DFT results

Task: estimate the r2SCAN result for Ta₆PdSn [P3, #143].
Answer: formation enthalpy -0.08 eV per atom

Task: estimate the LDA result for Rb₃RuH₆ [Fm3̄m, #225] (at 3 GPa).
Answer: largest local spin magnetic moment μ_spin 0.774 μB

Task: estimate the RPA@r2SCAN result for K₂SiH₆ (potassium hexahydridosilicate) [Fm3̄m, #225].
Answer: formation enthalpy -0.23 eV per atom

Q: What does r2SCAN give for ordered Hf₀.₈Zr₀.₂S₁.₂Se₀.₈ [P3m1, #156] (at 1 GPa)?
A: The CBM effective mass is 0.60 m₀.

Task: estimate the r2SCAN result for Mn₆ZnSn [Pm, #6] (at 2 GPa).
Answer: density of states N(E) averaged over approximately E_F ± 0.2 eV 0.601 states/eV per atom, spin polarization P close to the Fermi level -2.52 % and largest local spin magnetic moment μ_spin 3.940 μB

Q: What does HISS give for SrNiPt3S5O3 [Cm]?
A: The largest local spin magnetic moment μ_spin is 1.609 μB.

Q: What does HSE06 give for cinnabar-type mercury telluride?
A: The average volume per atom is 33.4 Å^3/atom.
As measured, HgTe (F-43m) has a volume of 34.01 Å³/atom (diffraction).

Task: estimate the r2SCAN result for CaAg2S2 [I41/amd].
Answer: formation enthalpy -1.02 eV per atom

Q: What does PBEsol+DMFT give for Fe2PtAlC [P4/mmm] (on the lattice of Fe2NiAlC)?
A: The calculated band-gap energy is 0.00 eV.

Task: estimate the PBEsol result for GaBPAs [Pmm2, #25].
Answer: lowest optical-branch frequency at the BZ center (negative for an imaginary mode) 124.8 cm-1

Task: estimate the r2SCAN result for MnB₄ (manganese tetraboride) [Pnnm, #58] (ε_biax = +1% in the (100) plane).
Answer: net magnetization 0.14 Bohr magnetons per atom

Task: estimate the r2SCAN result for CsRbCu2SSe [Amm2].
Answer: CBM effective mass 0.40 m₀

Q: What does MACE-MPA-0 (machine-learned potential) give for KNaZnO₂ [C2/m, #12]?
A: The incompressibility is 45 GPa.

Q: What does HSE06 give for HfAuGa [P6̄2m, #189]?
A: The calculated band-gap energy is 0.00 eV.

Q: What does HSE06 give for SrAg₂SeTe [P3m1, #156] ((101̄0) biaxial strain, ε_∥ = +3%, ε_⊥ = 0)?
A: The calculated smallest direct gap is 1.052 eV, the strain energy E_s is 14.56 meV/atom and the half-trace of the in-plane stress tensor (compression negative) is 2.662 GPa.

Q: What does PET-OMat-S (machine-learned potential) give for Nb₂Ta₅ [R3̄m, #166]?
A: The formation enthalpy is 0.00 eV per atom.

Q: What does PBEsol give for ScNi5In2 [I4/mmm]?
A: The density of states N(E) averaged over approximately E_F ± 0.2 eV is 0.637 states/eV per atom.

Task: estimate the HSE06 result for Cs₃NbO₄ [Imm2, #44].
Answer: formation enthalpy -2.24 eV per atom

Task: estimate the r2SCAN result for SnCd₃SeTe₃ [Amm2, #38] (under +1.5% shear between [100] and [010]).
Answer: strain energy E_s 0.252 meV/atom and shear component of the stress tensor 0.159 GPa

Q: What does r2SCAN give for Ta₂Ru₇Co [P3m1, #156]?
A: The average volume per atom is 14.2 Å^3/atom.

Q: What does MEAM (force field) give for Ni₃Fe₄ [I4/mmm, #139] (remark: without LO-TO splitting)?
A: The highest Γ-point phonon frequency is 297 cm-1.

Task: estimate the rVV10 result for C₆H₁₀N₄O [P1̄, #2] (at 1 GPa) (remark: doubtful: the cell isn't fully relaxed).
Answer: average volume per atom 8.7 Å^3/atom
Measurements on C6H10N4O (P-1) at ambient pressure find a volume of 10.34 Å³/atom (123 K, diffraction).

Task: estimate the PBEsol result for CaAgAuGeS₄ [C2, #5].
Answer: calculated smallest direct gap 0.578 eV

Q: What does r2SCAN give for KZn₄As₃ [P4/mmm, #123]?
A: The mass per unit volume is 5.004 g cm⁻³, the nearest-neighbor distance averaged over all atoms is 2.645 Å, the unit cell dimension a is 4.128 Å, the lattice parameter c is 10.23 Å and the mean distance d_avg of the 4 nearest atoms from the Zn site is 2.566 Å.

Q: What does r2SCAN give for Co2Cu2Ni3 [Cm]?
A: The average volume per atom is 10.9 Å^3/atom.

Q: What does HSEsol give for SbIn₃Se₆ [P2₁/m, #11] (using the SbIn₃S₆ cell parameters)?
A: The calculated band-gap energy is 1.50 eV.

Q: What does HLE16 give for BiO₂ (bismuth dioxide) [C2/c, #15] (ε_biax = -1.5% in the (100) plane)?
A: The calculated smallest direct gap is 1.469 eV.
When unstrained BiO2 (C2/c) is measured, the band gap is 2.0 eV (powder).

Q: What does MEAM (force field) give for Ni₂Al₃ [I4/mmm, #139] (+2.4% uniaxial strain parallel to [100])?
A: The average volume per atom is 12.8 Å^3/atom.

Task: estimate the r2SCAN result for La₂NiSb [Pnma, #62].
Answer: unit cell dimension a 8.273 Å, unit cell dimension b 4.591 Å, lattice parameter c 11.74 Å, mass per unit volume 6.825 g cm⁻³, nearest-neighbor distance averaged over all atoms 2.722 Å and shortest La–neighbor distance in the first coordination shell 2.690 Å
Experiment gives it a = 8.256, b = 4.522, c = 11.955 Å (powder and single-crystal X-ray diffraction, on the paper's own axes).

Task: estimate the r2SCAN result for ordered Zr₀.₅Ti₁.₅Pd₂InSb [C2, #5].
Answer: average volume per atom 20.1 Å^3/atom

Task: estimate the rMS-RPBEl result for Ta₂RuC [P6₃/mmc, #194] (at 15 GPa).
Answer: density of states N(E) averaged over approximately E_F ± 0.2 eV 0.520 states/eV per atom

Q: What does HSE06 give for MgTiGa₂ [P4/mmm, #123]?
A: The incompressibility is 94 GPa.